Simulation summary

formula; symmetry; case; theory; result; measured
CaPd₅; P6/mmm; -; PET-OMAD-S (machine-learned potential); "second-order elastic constant C44 58.68 GPa; ν_VRH 0.307; v_L (polycrystal) 4.872 km s⁻¹; transverse sound velocity v_t of the polycrystalline aggregate 2.572 km s⁻¹; elastic-constant Debye temperature T_D 329.8 K"; -
tetragonal GeO₂; -; -; GGA-PBEsol; "second-order elastic constant C44 141.7 GPa; ν_VRH 0.258; v_L (polycrystal) 8.132 km s⁻¹; transverse sound velocity v_t of the polycrystalline aggregate 4.644 km s⁻¹; elastic-constant Debye temperature T_D 727.3 K"; C44 = 161.5 GPa (single crystal, ultrasonics), Poisson's ratio = 0.26 (tetragonal), longitudinal speed of sound = 8.56 km/s (rutile, 293 K, Hill average of single-crystal elastic constants, ultrasonic pulse), transverse speed of sound = 4.85 km/s (rutile, polycrystal), Debye temperature = 870 K (tetragonal)
ScRu; Pm-3m; on the lattice of TiRu; GGA-PBEsol; "second-order elastic constant C44 73.88 GPa; direction-averaged ω_p 8.174 eV; (ρλ)_avg over directions 5.994 10⁻¹⁶ Ω m²; ν_VRH 0.345; v_L (polycrystal) 6.477 km s⁻¹; transverse sound velocity v_t of the polycrystalline aggregate 3.149 km s⁻¹"; -
IrCuAl₂; P4/mmm; -; PET-OMAD-S (machine-learned potential); "second-order elastic constant C44 110.9 GPa; ν_VRH 0.314; v_L (polycrystal) 5.205 km s⁻¹; transverse sound velocity v_t of the polycrystalline aggregate 2.712 km s⁻¹; elastic-constant Debye temperature T_D 382.9 K"; -
YGaN₂; P3m1; -; PET-OMat-S (machine-learned potential); "second-order elastic constant C44 28.68 GPa; ν_VRH 0.372; v_L (polycrystal) 5.691 km s⁻¹; transverse sound velocity v_t of the polycrystalline aggregate 2.567 km s⁻¹; elastic-constant Debye temperature T_D 348.2 K"; -
InScN₂; P3m1; -; PET-OMat-S (machine-learned potential); "second-order elastic constant C44 48.79 GPa; ν_VRH 0.327; v_L (polycrystal) 6.179 km s⁻¹; transverse sound velocity v_t of the polycrystalline aggregate 3.134 km s⁻¹; elastic-constant Debye temperature T_D 421.4 K"; -
Ni2AgGe; Fm-3m; -; GGA-PBEsol; "second-order elastic constant C44 15.64 GPa; ν_VRH 0.474; v_L (polycrystal) 4.390 km s⁻¹; transverse sound velocity v_t of the polycrystalline aggregate 0.974 km s⁻¹; elastic-constant Debye temperature T_D 141.9 K"; -
ScNi₂Al; Fm-3m; -; GGA-PBEsol; "second-order elastic constant C44 78.88 GPa; ν_VRH 0.308; v_L (polycrystal) 6.245 km s⁻¹; transverse sound velocity v_t of the polycrystalline aggregate 3.290 km s⁻¹; elastic-constant Debye temperature T_D 461.1 K"; -
AlIrAgCu; P3m1; -; PET-MAD-S 1.6 (machine-learned potential); "second-order elastic constant C44 48.65 GPa; ν_VRH 0.300; v_L (polycrystal) 4.604 km s⁻¹; transverse sound velocity v_t of the polycrystalline aggregate 2.461 km s⁻¹; elastic-constant Debye temperature T_D 336.1 K"; -
hexagonal NiTe; -; -; PET-OMat-S (machine-learned potential); "second-order elastic constant C44 31.93 GPa; ν_VRH 0.339; v_L (polycrystal) 4.047 km s⁻¹; transverse sound velocity v_t of the polycrystalline aggregate 1.997 km s⁻¹; elastic-constant Debye temperature T_D 252.8 K"; -
In2AlAs3; P-3m1; -; PET-OMAD-S (machine-learned potential); "second-order elastic constant C44 41.17 GPa; ν_VRH 0.319; v_L (polycrystal) 4.107 km s⁻¹; transverse sound velocity v_t of the polycrystalline aggregate 2.116 km s⁻¹; elastic-constant Debye temperature T_D 255.4 K"; -
YTe; P-6m2; -; PET-OMAD-S (machine-learned potential); "second-order elastic constant C44 54.27 GPa; ν_VRH 0.233; v_L (polycrystal) 4.338 km s⁻¹; transverse sound velocity v_t of the polycrystalline aggregate 2.561 km s⁻¹; elastic-constant Debye temperature T_D 277.2 K"; -